Computed values

With WC, we obtain for Ag1 B2 Cu1 Se4 (space group I-4) (under biaxial strain of +1% in the (001) plane) a calculated smallest direct gap of 1.603 eV.

Calculations on As1 Fe1 Mn2 (space group F-43m) with PBEsol yield a lowest optical phonon at the zone centre (negative if imaginary) of 221.9 cm⁻¹.

Calculations on NaSnH (space group P21/m) with r2SCAN yield a shear modulus (Hill average) of 13.74 GPa, a Young's modulus (Hill average) of 33.89 GPa, a Poisson's ratio (Hill average) of 0.234, a longitudinal speed of sound in a polycrystal of 3.283 km/s, a transverse speed of sound in a polycrystal of 1.935 km/s and an elastic Debye temperature of 229.5 K.

With HSE06, we obtain for As3 Na1 Zn4 (space group R-3m) a calculated band gap of 0.80 eV.

Calculations on F3 Lu1 (space group Pm-3m) with PBEsol yield a static dielectric constant of 6.4. Measurements on F3 Lu1 (Pnma) find a static permittivity of 16.11 (along c, 295 K, polarized infrared reflectance).

Calculations on MgBeSnPbAs4 (space group C2) with HSE06 yield a volume of 25.2 Å³ per atom.

With BEEF-vdW, we obtain for Mg4PdAg2 (space group R-3m) a density of states within about 0.2 eV of the Fermi level of 0.372 states/eV per atom.

Calculations on Sn1 Ti1 (space group P63/mmc) with LDA yield a density of states within about 0.2 eV of the Fermi level of 0.446 states/eV per atom.

With LDA, we obtain for Ca1 Cr1 Ge2 Ir1 (space group I-4m2) a net magnetic moment of 0.43 μB per atom.

With PBEsol, we obtain for In1 Li2 Pr1 (space group Fm-3m) a formation energy of -0.23 eV per atom.

Calculations on C2 In2 Ta1 Zr3 (space group P3m1) with r2SCAN+rVV10 yield a volume of 17.4 Å³ per atom.

Calculations on Cd1 Hg2 S2 Se1 (space group Cmc21) with GAM (remark: doubtful: the gap is so narrow that the bands may be crossed or inverted) yield a calculated band gap of 0.08 eV.